{"compound": "PbF4 (lead tetrafluoride)", "space_group": "I4/mmm", "method": "PBE+D3(BJ)", "theoretical smallest direct gap [eV]": 2.131}
{"compound": "LaScO3 (lanthanum scandate)", "space_group": "P3m1", "experiment": "LaScO3 (Pnma): band gap = 6.0 eV (onset of optical conductivity)", "method": "GGA-PBE", "theoretical smallest direct gap [eV]": 3.652}
{"compound": "GeCO4", "space_group": "F-43m", "method": "GW (G0W0@PBE)", "theoretical smallest direct gap [eV]": 6.853}
{"compound": "SrCaTi2O6", "space_group": "I-42m", "system": "-2.4% biaxial strain in the (001) plane", "method": "HSE", "theoretical smallest direct gap [eV]": 3.775}